Simulation summary

At the HSEsol level, rock-salt calcium selenide shows a theoretical minimum direct band gap of 3.92 eV. Experimentally, it has a smallest direct gap of 4.9 eV (at an unstated temperature). According to DD-RSH-CAM with spin-orbit coupling, strontium metatantalate (SrTa₂O₆) (Pnma) (geometry: r2SCAN) has a theoretical minimum direct band gap of 6.06 eV. In experiments on SrTa2O6 (Pnma), the band gap is 4.4 eV (orthorhombic).